Calculated properties

monoclinic NiFe2 (No. 12) by PBEsol => volume 10.3 Å³ per atom
ZrRuCo5Ge6 (Cmm2), +3% biaxial strain in the (010) plane by PBEsol => volume 13.7 Å³ per atom
orthorhombic AuSi4 (No. 68) by PET-OMat-S (machine-learned potential) => volume 16.4 Å³ per atom
monoclinic In2GeSiO7 (No. 8), +0.8% biaxial strain in the (100) plane by SevenNet-0 (machine-learned potential) => volume 13.0 Å³ per atom
Mn2CrSO7 (P21) by PBE+U => volume 14.5 Å³ per atom
monoclinic ZrSi3O8 (No. 10) by SevenNet-0 (machine-learned potential) => volume 9.2 Å³ per atom
trigonal Al2NP (No. 156), +1% biaxial strain in the (11-20) plane by PBE => volume 15.4 Å³ per atom
monoclinic Ga5AlP4As2 (No. 8) by PET-OMat-S (machine-learned potential) => volume 21.8 Å³ per atom
trigonal SnPtS3Se (No. 156) by PBE+D3(BJ) => volume 21.2 Å³ per atom
TaP4 (P4/mmm) by PBEsol => volume 16.4 Å³ per atom
RuAl2 (I4/mmm), +2% uniaxial strain along [100] by PBEsol => volume 13.9 Å³ per atom
beta-yttrium disilicate (No. 12), +0.75% biaxial strain in the (100) plane by PET-OMat-S (machine-learned potential) => volume 13.4 Å³ per atom; vs experimental value: unstrained Y2Si2O7 (C2/m): volume 12.92 Å³/atom (280 K, diffraction)